Simulation summary

## BaCd2O3 (P-3m1, No. 164)
r2SCAN results
density: 7.42 g/cm³
energy above competing phases: 120 meV/atom
cohesive energy: 3.77 eV/atom

## SiPN3 (Cc, No. 9)
r2SCAN results
bulk modulus: 148 GPa

## Heusler LiAg2In
r2SCAN results
volume: 18 Å³ per atom
lab value: volume 17.72 Å³/atom (diffraction)

## CsNaTe (P4/nmm, No. 129)
r2SCAN results
shear modulus: 8 GPa
Young's modulus: 20 GPa

## ordered inverse spinel Zn2TiO4, interstitial copper
the study of a defect (r²SCAN, against HSE06's band edges) results
defect's formation energy in mid-gap, under the growth that favours it: 1.85 eV
interstitial's formation energy in mid-gap, from its element: 1.85 eV

## Zn2SiSe4 (I-4, No. 82)
r²SCAN+rVV10 results
formation energy: -0.7 eV per atom

## PrMnO4 (I41/amd, No. 141)
r²SCAN+rVV10 results
electrons' distance to the next band at their edge: 0.57 eV
holes' least distance to the next band, among the states near their edge: 0.06 eV
hole mass in the lightest direction: 1.59 mₑ
hole mass in the heaviest direction: 10.41 mₑ
distance from the holes' edge to the other spin's: 0.00 eV
holes' distance to the next band at their edge: 0.16 eV

## CdSb4Se7 (C2/m, No. 12)
r²SCAN+rVV10 results
shear modulus: 18 GPa
Young's modulus: 47 GPa

## SrCoO3 (Cmcm)
r2SCAN results
density: 5.93 g/cm³
energy above competing phases: 176 meV/atom
cohesive energy: 4.87 eV/atom
states at Fermi level: 0.26 per eV per atom
lab value: SrCoO3 (perovskite, Pm-3m): density 5.605 g/cm³ (from unit-cell volume)

## Li2HfO3 (C2/c)
HSE06 results
calculated least direct gap: 6.09 eV
calculated band gap with spin-orbit coupling: 5.96 eV

## Zr2N (P42/mnm, No. 136)
r2SCAN results
density: 6.74 g/cm³
energy above competing phases: -34 meV/atom
cohesive energy: 6.77 eV/atom
states at Fermi level: 0.43 per eV per atom

## RbCu3S2 (C2/m, No. 12)
HSEsol results
calculated least direct gap: 1.53 eV
density: 5.16 g/cm³
energy above competing phases: 11 meV/atom

## Sr3Nb2O7 (I4/mmm, No. 139)
r2SCAN results
shear modulus: 78 GPa
Young's modulus: 200 GPa

## Y2VO5 (1 1 0) (C2/c, No. 15)
r²SCAN+U results
remark: with the H2O split
adsorption energy of H2O on a metal or metalloid ion: -1.31 eV
adsorption energy of H2O on a metal or metalloid ion less that of NH3: -0.14 eV

## PtCrSbO6 (P42nm, No. 102)
r²SCAN+U results
shear modulus: 102 GPa
Young's modulus: 267 GPa

## MnNi3Ga (C2/c, No. 15)
r2SCAN results
mean energy of a set of vacancies: 1.32 eV

## PbCeN (1 0 3) (P4/nmm, No. 129)
r2SCAN results
surface energy: 0.8 J/m²

## MgHgSi2P4 (I-4)
r2SCAN results
density: 4.00 g/cm³
cohesive energy: 3.46 eV/atom

## FeCo7 (Fm-3m, No. 225)
r²SCAN, from the Fermi surface results
mean plasma frequency: 7.06 eV

## Ti4MoCo (P3m1, No. 156)
r2SCAN results
density: 6.23 g/cm³
energy above competing phases: 80 meV/atom
cohesive energy: 4.93 eV/atom
states at Fermi level: 0.93 per eV per atom

## CeMnSi (P4/nmm, No. 129)
r2SCAN results
density: 5.88 g/cm³
energy above competing phases: -59 meV/atom
cohesive energy: 4.55 eV/atom
states at Fermi level: 0.36 per eV per atom

## BaMg2Sb2 (P-3m1, No. 164)
r²SCAN+rVV10 results
density: 4.44 g/cm³
energy above competing phases: -112 meV/atom
cohesive energy: 3.24 eV/atom
lab value: density 4.47 g/cm³ (Al2CaSi2 type, X-ray density)

## Li3InNb8O22 (P1), (100) surface
r2SCAN results
surface energy: 0.8 J/m²

## Ta3VCr7Al (0001) (P3m1, No. 156), spin-unpolarized
r2SCAN results
surface energy: 2.9 J/m²